{"formula": "W2TaReS8", "sg": "P-6m2", "case": "-1% uniaxial strain along [11-20]", "xc": "PBE+D3(BJ)", "c-axis lattice parameter [Å]": 23.90, "theoretical density [g cm⁻³]": 7.792, "average nearest-neighbor distance [Å]": 2.412, "minimum first-shell coordination distance d_min of W [Å]": 2.412, "longest W–neighbour distance in the first coordination sphere [Å]": 2.424, "mean strain normal to the load axis [%]": 0.213}
{"formula": "Cd3Zn3S5Se", "sg": "Pmm2", "xc": "DFT-PBEsol", "lattice constant a [Å]": 3.680, "unit-cell parameter b [Å]": 5.313, "c-axis lattice parameter [Å]": 11.18, "theoretical density [g cm⁻³]": 5.867, "average nearest-neighbor distance [Å]": 2.551, "minimum first-shell coordination distance d_min of Se [Å]": 2.657}
{"formula": "Cr4GaInC2", "sg": "P-6m2, No. 187", "xc": "PET-OMat-S (machine-learned potential)", "B_0 [GPa]": 140}
{"formula": "Ta3CrN4", "sg": "C2/m, No. 12", "case": "under an applied pressure of 10 GPa", "xc": "DFT-PBEsol", "remark": "doubtful", "highest spin moment of any atom [Bohr magnetons]": 1.112}
{"formula": "ZnRhP2", "sg": "R3m, No. 160", "xc": "DFT-PBEsol", "V/N [Å³ per atom]": 18.4}
{"formula": "kesterite copper zinc germanium selenide", "case": "-4.5% biaxial strain in (100), no Poisson relaxation", "xc": "DFT-HSE06", "calculated band-gap energy [eV]": 1.30, "experiment": "unstrained Cu2ZnGeSe4 (I-4): band gap 1.38 eV (powder, diffuse reflectance)"}
{"formula": "dizirconium silicide", "sg": "R-3m, No. 166", "xc": "DFT-PBE", "V/N [Å³ per atom]": 21.7, "experiment": "Zr2Si (I4/mcm): volume 19.39 Å³/atom (diffraction)"}
{"formula": "HfZr2TiN4", "sg": "Pmm2", "xc": "WC", "density of states within about 0.2 eV of the Fermi energy [states/eV per atom]": 0.358}
{"formula": "orthorhombic dicalcium silicide", "case": "uniaxial strain ∥ [010]: -1%", "xc": "HSE06@PBE", "calculated band-gap energy [eV]": 0.75, "experiment": "unstrained Ca2Si (Pnma): band gap 0.9 eV (298 K)"}
{"formula": "BiInSb4Te9", "case": "sheet, in-plane ε_xx = ε_yy = -1.6%", "xc": "DFT-PBEsol", "remark": "doubtful", "electron affinity [eV]": 4.57}
{"formula": "RbNa2NiO3", "sg": "Pmmn, No. 59", "xc": "PBE+U", "magnetic moment [μ_B/atom]": 0.00}
{"formula": "hafnium disulfide", "case": "sheet, in-plane ε_xx = ε_yy = -1.5%", "xc": "DFT-PBEsol", "calculated smallest valence-to-conduction band gap at the same k-point [eV]": 1.913}